crystal	symmetry	case	theory	remark	result	observed
orthorhombic BaSi2	Pnma	-	HSE	-	calculated smallest direct gap 1.470 eV	BaSi2 (Pnma): smallest direct gap 1.39 eV (film, 500 nm, 295 K, direct absorption edge from photocurrent spectrum)
rhombohedral Al5B2P2As5	R3m	+3% equibiaxial strain in (0001), other strain components zero	HSE	-	calculated smallest direct gap 0.971 eV	-
triclinic C6Al2Cl10N2S4	P-1	1.5 GPa	r2SCAN+rVV10	-	calculated smallest direct gap 0.937 eV	-
hexagonal PtS2	P63mc	-	HSE12s	-	calculated smallest direct gap 1.971 eV; directionally averaged hole effective mass (harmonic mean) 1.281 m₀	-
tetragonal CClSb	I4mm	-	DD-RSH-CAM	-	calculated smallest direct gap 4.876 eV	-
Ba6SiGeO2	I-42m	+1.5% uniaxial strain along [110]	HSE	-	calculated smallest direct gap 0.334 eV	-
Mg4CdZnS6	P2/m	at 8 GPa	r2SCAN+D4	-	calculated smallest direct gap 2.410 eV	-
rhombohedral In6GaP4As3	R3m	-	HSE	-	calculated smallest direct gap 0.815 eV	-
C31H16Br2N9	P-1	-	mBEEF	doubtful: the gap is so narrow that the bands may be crossed or inverted	calculated smallest direct gap 0.021 eV	-
tetragonal BaSr2AlO4F	I4/mcm	(110) in-plane biaxial strain of -0.8%	HSE	-	calculated smallest direct gap 6.210 eV; directionally averaged hole effective mass (harmonic mean) 1.768 m₀; elastic strain energy 1.219 meV/atom; half-trace of the in-plane stress tensor (compression negative) -1.668 GPa	-
rhombohedral Ge2Si5	R3m	-	r²SCAN	-	calculated smallest direct gap 1.457 eV	-
BrI	Cmcm	-2% biaxial strain in the (001) plane	rSCAN	-	calculated smallest direct gap 1.681 eV	-
monoclinic NbOBrI2	C2/m	(010) in-plane biaxial strain of +0.5%	rev-vdW-DF2	-	calculated smallest direct gap 0.707 eV	-
tetragonal Mg2ZnS2Se	I4mm	-	HSE	-	calculated smallest direct gap 2.637 eV; median energy of optical excitations 6.915 eV	-
tetragonal Al7PSb6	I-4m2	+0.5% strain applied along the [100] axis	N12	-	calculated smallest direct gap 0.849 eV	-
trigonal Hf5S2Se6Te2	P3m1	(0001) in-plane biaxial strain of +2.4%	HSE06+D3(BJ)	-	calculated smallest direct gap 0.922 eV	-
monoclinic C2H4P4	Cc	-	HSEsol	-	calculated smallest direct gap 3.051 eV; directionally averaged hole effective mass (harmonic mean) 1.315 m₀	-
orthorhombic MgHF	Pmn21	-	r²SCAN	-	calculated smallest direct gap 5.667 eV	-
Rb2PbGe2Te4	C2/m	-	GGA-PBEsol	-	calculated smallest direct gap 0.874 eV	-
Sn3Mg2Se2Te3	Immm	-	HSE	-	calculated smallest direct gap 0.743 eV	-
triclinic C4H6N4O3S2	P-1	(100) in-plane biaxial strain of -1.5%	rVV10	-	calculated smallest direct gap 3.249 eV	-
monoclinic RuO4	C2/c	6 GPa	GW (G0W0 from r2SCAN)	-	calculated smallest direct gap 4.135 eV	-
triclinic C6H6In2F2O4	P-1	1 GPa	HSE06+D3	-	calculated smallest direct gap 4.394 eV	-
monoclinic Sr4PbSnS6	C2/m	-	sX-LDA	-	calculated smallest direct gap 2.213 eV; median energy of optical excitations 4.983 eV	-